{"compound": "LaLi₃", "space_group": "Pm-3m, cubic", "method": "AM05", "remark": "doubtful: the cell and its end members may not have kept one structure", "energy of mixing from La and Li in the Fm-3m structure [meV/atom]": 299.6}
{"compound": "HfZr2CN2", "space_group": "P-3m1", "system": "on the lattice of HfNb2CN2", "method": "DFT-PBEsol", "phonon-limited resistivity at 300 K [μΩ cm]": 10}
{"compound": "rock-salt sodium fluoride", "system": "at a pressure of 4.5 GPa", "method": "DFT-PBEsol", "shear modulus (Hill average) [GPa]": 38.01, "Young's modulus (Hill average) [GPa]": 96.58, "elastic constant C11 [GPa]": 153.0, "elastic constant C12 [GPa]": 28.60, "elastic constant C44 [GPa]": 27.03, "observed": "NaF (Fm-3m) at ambient pressure: shear modulus 30.7 GPa, C11 97 GPa (295 K), C12 24 GPa (single crystal, 298 K, adiabatic), C44 28 GPa (single crystal); NaF (cubic, Fm-3m) at ambient pressure: Young's modulus 77 GPa (293 K, polycrystal average from single-crystal data)"}
{"compound": "Al₂AgTi", "space_group": "P4/mmm, tetragonal", "method": "EAM (force field)", "remark": "doubtful: it relaxed to a cell whose proportions differ from the given one's by over 8%", "bulk modulus [GPa]": 83}
{"compound": "PbTiO₃ (PTO)", "space_group": "P4mm, tetragonal", "method": "GW (G0W0@PBEsol)", "computed band gap [eV]": 3.5}
{"compound": "NbSiAs", "space_group": "P4/nmm", "system": "+2% biaxial strain in the (001) plane", "method": "DFT (LDA)", "density of states within about 0.2 eV of the Fermi level [states/eV per atom]": 0.259}
{"compound": "NiLaBN", "space_group": "P4/nmm, tetragonal", "method": "DFT-r2SCAN", "formation energy [eV per atom]": -1.0}
{"compound": "rosiaite-type lead metaantimonate", "method": "PET-OMAD-S (machine-learned potential)", "volume [Å³ per atom]": 15, "observed": "volume 14.54 Å³/atom (diffraction)"}
{"compound": "BN", "space_group": "F-43m", "method": "PBEsol on HSE06 bands+SOC", "electron mobility at 300 K (mean over directions) [cm²/(V s)]": 1151, "electron mobility at 300 K (in the strained plane, on average) [cm²/(V s)]": 1151, "electron mobility at 300 K (normal to the strained plane) [cm²/(V s)]": 1151, "hole mobility at 300 K (mean over directions) [cm²/(V s)]": 345.2, "hole mobility at 300 K (in the strained plane, on average) [cm²/(V s)]": 345.2, "hole mobility at 300 K (normal to the strained plane) [cm²/(V s)]": 345.2, "observed": "electron mobility 200 cm²/(V s) (zincblende, n-type, highest achieved, donor density 6e16 cm-3), hole mobility 500 cm²/(V s) (cubic, 300 K, p-type, acceptor concentration 5e18 cm-3)"}
{"compound": "GeSSe", "space_group": "P3m1, trigonal", "method": "PBE+D3(BJ)", "shear modulus (Hill average) [GPa]": 21.74, "Young's modulus (Hill average) [GPa]": 55.11, "elastic constant C11 [GPa]": 124.9, "elastic constant C12 [GPa]": 43.80, "elastic constant C13 [GPa]": 17.07, "elastic constant C33 [GPa]": 33.36}
{"compound": "CdAl2O4", "space_group": "Fd-3m", "system": "on the lattice of ZnAl2O4", "method": "PET-OMat-S (machine-learned potential)", "shear modulus (Hill average) [GPa]": 57.09, "Young's modulus (Hill average) [GPa]": 160.1, "elastic constant C11 [GPa]": 314.7, "elastic constant C12 [GPa]": 250.4, "elastic constant C44 [GPa]": 83.88, "Poisson's ratio (Hill average)": 0.402}
{"compound": "rock-salt quicklime", "system": "at a pressure of 20 GPa", "method": "PBE0", "computed band gap [eV]": 6.4, "observed": "CaO (Fm-3m) at ambient pressure: band gap 6.9 eV (direct, from optical data)"}
{"compound": "wulfenite (lead molybdate)", "space_group": "I4₁/a, tetragonal", "method": "DFT-PBEsol", "density [g/cm³]": 6.917, "mean distance to the nearest neighbour [Å]": 1.915, "lattice constant a [Å]": 5.429, "lattice constant c [Å]": 11.96, "mean distance from Pb to its 8 nearest neighbours [Å]": 2.603, "observed": "density 6.95 g/cm³ (X-ray density), a = 5.435, c = 12.11 Å (wulfenite)"}
{"compound": "MoNi", "space_group": "Pm-3m, cubic", "method": "DFT-r2SCAN", "remark": "doubtful", "mean Fermi velocity [10⁵ m/s]": 3.369}
{"compound": "TiZrC₂", "space_group": "P4/nmm, tetragonal", "system": "superlattice, 2/2 stacking", "method": "WC", "volume [Å³ per atom]": 11}
{"compound": "Nb2CN", "space_group": "P4/mmm", "method": "LDA (VWN)", "density of states within about 0.2 eV of the Fermi level [states/eV per atom]": 0.415, "mean Fermi velocity [10⁵ m/s]": 8.321}
{"compound": "AlP (aluminum phosphide)", "space_group": "F-43m, cubic", "system": "lattice parameters set to AlAs values", "method": "DFT (LDA)", "computed smallest direct gap [eV]": 2.317, "observed": "unstrained AlP (zincblende, F-43m): smallest direct gap 3.62 eV (300 K, excitonic gap, photoluminescence)"}
{"compound": "LiZnN (lithium zinc nitride)", "space_group": "F-43m, cubic", "method": "DFT-HSE06", "computed band gap [eV]": 1.9, "observed": "band gap 1.98 eV (photoacoustic spectroscopy)"}
{"compound": "Ba₂NCl", "space_group": "R-3m, rhombohedral", "method": "DFT-PBEsol", "shear modulus (Hill average) [GPa]": 20.56, "Young's modulus (Hill average) [GPa]": 53.69, "elastic constant C11 [GPa]": 71.23, "elastic constant C12 [GPa]": 30.86, "elastic constant C13 [GPa]": 32.20}
{"compound": "NaCl-type scandium arsenide", "method": "MACE-MPA-0 (machine-learned potential)", "bulk modulus [GPa]": 83}
{"compound": "Ru₂YSi₂", "space_group": "I4/mmm, tetragonal", "method": "SevenNet-0 (machine-learned potential)", "formation energy [eV per atom]": -0.9}
{"compound": "vacancy-ordered double perovskite cesium hexachlorotungstate(IV)", "method": "DFT-PBEsol", "remark": "without LO-TO splitting", "highest zone-center phonon [cm⁻¹]": 341, "observed": "highest zone-centre phonon 345 cm⁻¹ (powder, Raman)"}
{"compound": "α-tungsten carbide", "method": "DFT-PBE", "volume [Å³ per atom]": 10, "observed": "volume 10.38 Å³/atom (300 K, diffraction)"}
{"compound": "ZnCd", "space_group": "Fd-3m, cubic", "method": "PET-OMat-S (machine-learned potential)", "volume [Å³ per atom]": 20}